We ran MACE-MPA-0 (machine-learned potential) on Ag2ZnSnS4 (Ama2) and found that its atomic volume is 23.6 Å³/atom.
When PbGeTe₆ (P4/mmm, #123) (+2.4% isotropic strain within the (110) plane) is calculated with PBEsol, the atomic volume is 31.0 Å³/atom.
We ran HSE06 on BaFeSO₆ (P312, #149) and found that its atomic volume is 12.4 Å³/atom.
When GaPbIO₆ (P312, #149) is calculated with PBEsol, the atomic volume is 13.9 Å³/atom.
We ran HSE06 on CaSnC₂O₆ (R3̄, #148) (+3% isotropic strain within the (0001) plane) and found that its atomic volume is 13.5 Å³/atom.
We ran PBEsol on ordered LuTe₀.₅S₀.₅ (R3̄m, #166) and found that its atomic volume is 22.3 Å³/atom.
When MoNiAg₂Al₆ (Amm2, #38) (uniaxial [100] strain of -3%) is calculated with EAM (force field), the atomic volume is 16.8 Å³/atom.
We ran PBEsol on Hf₂Ta₃Si₄ (P2₁/c, #14) and found that its atomic volume is 16.0 Å³/atom.
When Y₃ScAl₄O₁₂ (Pm, #6) is calculated with HSE06, the atomic volume is 9.9 Å³/atom.
When In6N4PAs (P3m1) (+2% biaxial strain in the (0001) plane) is calculated with PET-OMAD-S (machine-learned potential), the atomic volume is 19.3 Å³/atom.
When Li₃PSe₄ (I4̄2m, #121) is calculated with HSE06, the atomic volume is 22.9 Å³/atom.
When AgInSe2 (I-42d) is measured, the volume is 27.00 Å³/atom (diffraction). When AgInSe₂ (Fd3̄m, #227) is calculated with PET-MAD-S 1.6 (machine-learned potential), the atomic volume is 22.4 Å³/atom.
We ran PBEsol on Ti8CdCu3 (C2/m) (+1.2% uniaxial strain along [001]) and found that its atomic volume is 15.6 Å³/atom.
When ZrSn4S4Se6 (P3m1) is calculated with LDA, the atomic volume is 23.2 Å³/atom.
When tetragonal SrHfO3 (I4/mcm) (-1.5% uniaxial strain along [110]) is calculated with LDA, the atomic volume is 13.0 Å³/atom.
When C14H14N4O6 (P-1) at ambient pressure is measured, the volume is 9.58 Å³/atom (150 K, diffraction). When C₁₄H₁₄N₄O₆ (P1̄, #2) (P = 3 GPa) is calculated with rVV10, the atomic volume is 7.9 Å³/atom.
When PtNi₂In₄ (R3̄m, #166) (uniaxial [0001] strain of -1.5%) is calculated with MACE-MPA-0 (machine-learned potential), the atomic volume is 19.9 Å³/atom.
Experiment gives PuSe (Fm-3m) a volume of 24.05 Å³/atom (diffraction). We ran optB86b-vdW on B2 PuSe and found that its atomic volume is 22.3 Å³/atom.
We ran r²SCAN on Ga₄NAs₃ (Cm, #8) (P = 2.5 GPa) and found that its atomic volume is 19.0 Å³/atom.
We ran PBEsol on Zr2OF5 (I4/mmm) and found that its atomic volume is 17.5 Å³/atom.
Experimentally, Cl (Cmce) at ambient pressure has a volume of 28.86 Å³/atom (113 K, diffraction). We ran PET-OMAD-S+D3(BJ) (machine-learned potential) on Cl (Cmce, #64) (P = 6 GPa) and found that its atomic volume is 19.0 Å³/atom.
We ran PBEsol on LaInS₂ (R3̄m, #166) and found that its atomic volume is 27.6 Å³/atom.
When LaCuPb (P63mc) is calculated with HSE06, the atomic volume is 25.6 Å³/atom.
When Ta₄VWMn₂ (P4/mmm, #123) (+1% isotropic strain within the (001) plane) is calculated with PET-MAD-S 1.6 (machine-learned potential), the atomic volume is 15.5 Å³/atom.